DFT results

aeschynite-type CaO6Ta2 by HSE06+D3 -> volume 12.1 Å³ per atom; vs measured: volume 12.41 Å³/atom (diffraction)
AlB2-type B2Nb [P6/mmm] by BLYP -> volume 9.6 Å³ per atom
stannite Cu2Se4SnZn by PBE0 -> volume 23.4 Å³ per atom; vs measured: volume 22.93 Å³/atom (diffraction)
BaY2ZnO5 [Pnma] by BLYP -> volume 14.7 Å³ per atom; vs measured: volume 13.81 Å³/atom (diffraction)
Cs3Cu2I5 [Pnma] by r2SCAN -> volume 43.7 Å³ per atom; vs measured: volume 42.61 Å³/atom (diffraction)
SrCd2Sb2 [P-3m1] by SCAN -> volume 30.1 Å³ per atom; vs measured: volume 30.04 Å³/atom (diffraction)
tetragonal KN3 by PBE+D3 -> volume 16.5 Å³ per atom; vs measured: volume 16.62 Å³/atom (diffraction)
O18Pb2Se5V3 [Pnma] by PBE0 -> volume 15.1 Å³ per atom; vs measured: volume 14.74 Å³/atom (293 K, diffraction)
cubic CoSe2 [Pa-3] by LDA -> volume 15.3 Å³ per atom; vs measured: volume 16.76 Å³/atom (diffraction)
B6K [Pm-3m] by r2SCAN+D4 -> volume 10.6 Å³ per atom
enargite-type Cu3PS4 by HSE06 -> volume 17.6 Å³ per atom; vs measured: volume 17.52 Å³/atom (diffraction)
Ba2BiInSe5 [Cmc2_1] by HSEsol -> volume 29.7 Å³ per atom; vs measured: volume 30.29 Å³/atom (293 K, diffraction)
H2Mg7O16Si4 [C2] by HSEsol -> volume 9.1 Å³ per atom; vs measured: H2Mg7O16Si4 (Pmma): volume 9.28 Å³/atom (diffraction)
FeB-type SiTh by PBE -> volume 24.3 Å³ per atom; vs measured: volume 24.08 Å³/atom (diffraction)
Mn3O8Ta2 [I4_1/a] by HSE06+D3 (remark: D3 may have made this false) -> volume 11.7 Å³ per atom; vs measured: volume 11.81 Å³/atom (100 K, diffraction)
I2Mo [Cmce] by LDA -> volume 32.9 Å³ per atom; vs measured: volume 34.64 Å³/atom (diffraction)